DFT results

compound  space group  system  theory  remark  result  lab value
Rh3Cu  Pmmm  -  GGA-PBE  -  heat of formation 0.05 eV/atom  -
alpha-Si3N4  -  +0.8% strain applied along the [0001] axis  GGA-PBEsol  -  theoretical band gap Eg 4.64 eV  unstrained Si3N4 (P31c): optical gap = 5.6 eV (powder, diffuse reflectance edge)
tetragonal Mo2N  -  -  PET-OMat-S (machine-learned potential)  -  average volume per atom 12.1 A^3/atom  volume = 11.76 Å³/atom (diffraction)
rock-salt ZrN  Fm-3m  -  LAK  -  c44 123.6 GPa; VRH Poisson's ratio 0.247; aggregate compressional wave velocity VP 8.015 km s⁻¹; transverse wave speed cT in a polycrystalline solid 4.643 km s⁻¹; Debye temperature derived from elastic moduli 663.4 K  C44 = 138 GPa (rock salt), Poisson's ratio = 0.26, Debye temperature = 515 K (calorimetric, heat capacity)
Cd2SeS  Pmn21  (001) in-plane biaxial strain of +1.5%, no out-of-plane cell relaxation  GGA-PBE  without LO-TO splitting  maximum zone-center phonon frequency (no LO-TO splitting) 250 cm-1  -
FePd  Pm-3m  -  AM05  not the ground state  average volume per atom 13.5 A^3/atom  -
KMgCrF6  Imma  -  PBE+U  -  lattice parameter a 7.231 Å; lattice parameter b 7.363 Å; unit cell dimension c 10.43 Å  -
Ge3Sn3N8  R3  -  GGA-PBEsol  -  electron effective mass m* 0.13 mₑ  -
WV2MoO10  -  atomically thin sheet  HSEsol  -  theoretical band gap Eg 2.55 eV  -
ScOBiS2  P4/nmm  -  PBE+D3(BJ)  -  theoretical density 5.606 g/cm^3; mean nearest-neighbour distance 2.413 Å; lattice parameter a 3.773 Å; unit cell dimension c 13.90 Å; mean Sc-site bond distance (CN = 4) 2.127 Å  -
GeSi7  R3m  -  revTPSS  -  theoretical min. direct gap 1.416 eV  -
PbSiCTe  R3m  P = 3 GPa  rVV10  -  average volume per atom 25.0 A^3/atom  -